{"compound": "A15 Nb3In", "method": "WC", "V/N [A^3/atom]": 18.3, "observed": "volume = 18.64 Å³/atom (diffraction)"}
{"compound": "K3YCl6", "space_group": "R-3, rhombohedral", "method": "HSE06 hybrid DFT", "V/N [A^3/atom]": 33.4}
{"compound": "Ta5WAs6", "space_group": "Amm2", "method": "r2SCAN meta-GGA", "V/N [A^3/atom]": 16.8}
{"compound": "V3PtS7Te", "space_group": "R3m, rhombohedral", "method": "GGA-PBEsol", "V/N [A^3/atom]": 18.0}
{"compound": "ZnCdGe2P2As2", "space_group": "C2, monoclinic", "method": "PET-OMAD-S (machine-learned potential)", "V/N [A^3/atom]": 22.2}
{"compound": "SrCaAuAsO6", "space_group": "Cm, monoclinic", "method": "HSE06 hybrid DFT", "V/N [A^3/atom]": 12.7}
{"compound": "Li2Ga2SeTe3", "space_group": "C2, monoclinic", "method": "GGA-PBEsol", "V/N [A^3/atom]": 27.8}
{"compound": "Mg2CoIrSn2", "space_group": "P-4m2, tetragonal", "method": "MACE-MPA-0 (machine-learned potential)", "V/N [A^3/atom]": 19.1}
{"compound": "Cd4ZnHgS4Se2", "space_group": "Cm, monoclinic", "method": "GGA-PBEsol", "V/N [A^3/atom]": 25.0}
{"compound": "NbPtAg3Pd", "space_group": "Pm, monoclinic", "method": "GGA-PBEsol", "V/N [A^3/atom]": 16.0}
{"compound": "SrCaAg2", "space_group": "P4/mmm", "method": "r2SCAN+D3(BJ)-ATM", "V/N [A^3/atom]": 26.7}
{"compound": "B2 PtAl", "space_group": "Pm-3m, cubic", "method": "GGA-PBEsol", "V/N [A^3/atom]": 14.3}
{"compound": "TaAu2Cu", "space_group": "P4/mmm", "method": "EAM (force field)", "remark": "doubtful: it relaxed to a cell whose proportions differ from the given one's by over 8%", "V/N [A^3/atom]": 16.4}
{"compound": "CoAgAl", "space_group": "I4mm, tetragonal", "method": "MACE-MPA-0 (machine-learned potential)", "V/N [A^3/atom]": 14.1}
{"compound": "Ba2SrMg2As4", "space_group": "C2/m, monoclinic", "method": "GGA-PBEsol", "V/N [A^3/atom]": 27.7}
{"compound": "PrCo2Si2", "space_group": "I4/mmm, tetragonal", "method": "GGA-PBEsol", "V/N [A^3/atom]": 14.7}
{"compound": "SrCaYAgSe4", "space_group": "P2/m", "method": "GGA-PBEsol", "V/N [A^3/atom]": 25.4}
{"compound": "Pd2Co2Ni2SiGe2", "space_group": "Pm, monoclinic", "method": "GGA-PBEsol", "V/N [A^3/atom]": 12.4}
{"compound": "Ba2Cu3Se2O2", "space_group": "I4/mmm, tetragonal", "method": "MACE-MPA-0 (machine-learned potential)", "V/N [A^3/atom]": 18.9}
{"compound": "ZnSiO3 (zinc metasilicate)", "space_group": "R3c, rhombohedral", "method": "HSE06 hybrid DFT", "V/N [A^3/atom]": 8.4, "observed": "ZnSiO3 (C2/c): volume = 11.05 Å³/atom (diffraction)"}
{"compound": "La4PtNiPd2", "space_group": "Pmm2, orthorhombic", "method": "HISS", "V/N [A^3/atom]": 25.2}
{"compound": "Hf7ZrC4S2O2", "space_group": "Pm, monoclinic", "method": "r2SCAN meta-GGA", "V/N [A^3/atom]": 13.6}
{"compound": "Sc4Zn6SiGe", "space_group": "Fmm2, orthorhombic", "method": "HSE06 hybrid DFT", "V/N [A^3/atom]": 17.2}
{"compound": "Ti5PdSb2", "space_group": "I4/mcm", "method": "r2SCAN meta-GGA", "V/N [A^3/atom]": 17.8}
{"compound": "FrRb4H5", "space_group": "Immm", "method": "PET-MAD-S 1.6 (machine-learned potential)", "V/N [A^3/atom]": 28.8}
{"compound": "brookite titanium dioxide", "method": "Buckingham (force field)", "V/N [A^3/atom]": 10.6, "observed": "volume = 10.72 Å³/atom (diffraction)"}
{"compound": "Sc3AuIn2", "space_group": "P4/mmm, tetragonal", "method": "r2SCAN meta-GGA", "V/N [A^3/atom]": 21.5}
{"compound": "YAu6Al", "space_group": "C2/m, monoclinic", "method": "PET-OMAD-S (machine-learned potential)", "V/N [A^3/atom]": 17.7}
{"compound": "HfMo2Ga2", "space_group": "P4/mbm, tetragonal", "method": "GGA-PBEsol", "V/N [A^3/atom]": 15.9}
{"compound": "Mg2ZnHgSe4", "space_group": "Cm, monoclinic", "method": "MACE-MPA-0 (machine-learned potential)", "V/N [A^3/atom]": 27.2}
{"compound": "Cd4Zn3HgSe4Te4", "space_group": "Cm, monoclinic", "method": "GGA-PBEsol", "V/N [A^3/atom]": 28.9}
{"compound": "La3Ni2Au2", "space_group": "P-1, triclinic", "method": "MACE-MPA-0 (machine-learned potential)", "V/N [A^3/atom]": 24.5}